Calculated properties

| Crystal | Space group | System | observed | Functional | Remark | Result |
|---|---|---|---|---|---|---|
| HfTaC2 | R-3m | +2.4% uniaxial strain along [1-100], other dimensions held | - | DFT-PBE | - | mean distance to the nearest neighbour 2.273 Å; shortest distance from Hf to its first shell of neighbours 2.316 Å; longest distance from Hf to its first shell of neighbours 2.341 Å |
| SiCl₃ | C2/m, no. 12 | +2.25% shear strain between [010] and [100] | - | rev-vdW-DF2 | without LO-TO splitting | highest zone-center phonon frequency 597 cm⁻¹ |
| ScTaMo₂ | P2/m, no. 10 | -2% biaxial strain in the (001) plane | - | DFT-PBE | - | density of states within about 0.2 eV of the Fermi level 0.898 states/eV per atom; mean Fermi velocity 4.322 10⁵ m/s; energy relative to the unstrained cell 12.20 meV/atom; mean in-plane stress, positive in tension -5.619 GPa |
| Zn₆GaAl₃O₁₂ | Cm, no. 8 | +2% uniaxial strain along [001] | - | DFT-PBE | - | calculated band gap 1.4 eV |
| calcium titanate (CaTiO₃) | Pm3̄m, no. 221 | on the lattice of PbTiO3 | unstrained CaTiO3 (orthorhombic perovskite, Pnma): smallest direct gap = 3.5 eV (Gamma-Gamma, approximate) | HSEsol | - | calculated smallest direct gap 3.723 eV |
| 1T-hafnium disulfide | - | -2% biaxial strain in the (0001) plane | unstrained HfS2 (P-3m1): density = 6.03 g/cm³; unstrained HfS2 (hexagonal, P-3m1): a = 3.64, c = 5.84 Å | PBE+D3(BJ) | - | lattice constant a 3.533 Å; lattice constant c 5.788 Å; density 6.439 g/cm³; mean distance to the nearest neighbour 2.526 Å; shortest distance from Hf to its first shell of neighbours 2.526 Å; longest distance from Hf to its first shell of neighbours 2.526 Å |
| CsKH6GeO6 | R3 | - | - | DFT-PBEsol | - | formation energy -1.4 eV per atom |
| Sr2HfTiO6 | P4/mmm | at 20 GPa | - | DFT-PBE | - | volume 12 Å³ per atom |
| KAlHf2O6 | P4/mmm | on the lattice of KScHf2O6 | - | DFT-r2SCAN | - | mean distance to the nearest neighbour 2.157 Å; mean distance from the Al site to its 12 nearest neighbours 2.666 Å |
| MgCoTi₂O₆ | R3, no. 146 | +1.2% uniaxial strain along [1-100] | - | DFT-PBE | - | mean transverse strain -0.392 % |
| vacancy-ordered double perovskite potassium hexabromoplatinate(IV) | - | +3% biaxial strain in the (001) plane, other dimensions held | - | DFT (LDA) | doubtful | static dielectric constant 13 |
| InScZnO₄ | R3m, no. 160 | - | - | SevenNet-l3i5 (machine-learned potential) | - | formation energy -2.2 eV per atom |
| GaAlAsSb | R3m, no. 160 | - | - | DFT (LDA) | - | hole mass (harmonic mean over directions) 0.121 m_e; shear modulus (Hill average) 38.13 GPa; Young's modulus (Hill average) 95.45 GPa; elastic constant C11 122.3 GPa; elastic constant C12 38.79 GPa; elastic constant C13 31.27 GPa |
| Mn₄Ir₇P₆ | I4/mmm, no. 139 | - | - | DFT-PBE | - | formation energy -0.3 eV per atom |
| TaSnSe4 | - | sheet | - | DFT-PBE | - | work function 5.2 eV |
| BaSr₂Nb₃O₉ | P4/mmm, no. 123 | +1.6% biaxial strain in the (110) plane | - | SCAN | - | density of states within about 0.4 eV of the Fermi level 0.249 states/eV per atom |
| CdSbSnBr | Pmmn, no. 59 | +1.5% uniaxial strain along [010], other dimensions held | - | DFT-PBEsol | - | density of states within about 0.2 eV of the Fermi level 0.280 states/eV per atom; energy relative to the unstrained cell 0.996 meV/atom; uniaxial stress, positive in tension 0.826 GPa |
| 2H-molybdenum ditelluride | - | +2% uniaxial strain along [11-20] | unstrained MoTe2 (P63/mmc): band gap = 1.0 eV (indirect, bulk) | HSE06@PBE | - | calculated band gap 1.1 eV |
| Hg₂SeTe | P3m1, no. 156 | - | - | DFT (LDA) | doubtful | shear modulus (Hill average) 12.68 GPa; Young's modulus (Hill average) 35.14 GPa; elastic constant C11 67.93 GPa; elastic constant C12 46.93 GPa; elastic constant C13 36.66 GPa; elastic constant C33 84.47 GPa |
| Ta2NbGe6 | C222 | - | - | PET-OMat-S (machine-learned potential) | - | volume 16 Å³ per atom |
| fluorite-type CoSi2 | Fm-3m | +3% uniaxial strain along [111], other dimensions held | - | PET-OMat-S (machine-learned potential) | - | energy relative to the unstrained cell 8.045 meV/atom; uniaxial stress, positive in tension 6.248 GPa |
| spinel Sc₂MnSe₄ | - | - | - | SevenNet-l3i5 (machine-learned potential) | - | volume 25 Å³ per atom |
| SbB₅P₆ | Amm2, no. 38 | - | - | vdW-DF-cx | - | calculated band gap 0.0 eV |
| Rb₂NiSn₂O₆ | C222₁, no. 20 | - | - | DFT-r2SCAN | - | largest spin moment on one atom 1.640 μB |
| WMo₃Se₂Te₆ | Cm, no. 8 | - | - | DFT (LDA) | - | calculated smallest direct gap 0.915 eV |
| K₂TaSbO₆ | Fm3̄m, no. 225 | - | - | DFT-r2SCAN | - | volume 13 Å³ per atom |
| In₄P₃As | Pm, no. 6 | - | - | GW (G0W0@PBEsol) | - | calculated band gap 0.8 eV |
| 2H-tin disulfide | - | - | highest zone-centre phonon = 339 cm⁻¹ (single crystal, room-temperature far-infrared reflectivity) | PET-OMat-S+D3(BJ) (machine-learned potential) | without LO-TO splitting | highest zone-center phonon frequency 337 cm⁻¹ |
| SrPbTi₂O₆ | P4/mmm, no. 123 | +1.5% biaxial strain in the (001) plane, other dimensions held | - | revTPSS | - | energy relative to the unstrained cell 6.260 meV/atom; mean in-plane stress, positive in tension 6.013 GPa |
| TaTiWMo | Pmmn | -3% uniaxial strain along [100] | - | DFT-r2SCAN | - | density of states within about 0.2 eV of the Fermi level 0.955 states/eV per atom; energy relative to the unstrained cell 10.24 meV/atom; uniaxial stress, positive in tension -6.878 GPa |
| TaNbP₂ | P3m1, no. 156 | - | - | DFT-PBE | - | volume 20 Å³ per atom |
| CuGeAl₂Te₅ | P3m1, no. 156 | - | - | DFT (LDA) | - | formation energy -0.2 eV per atom |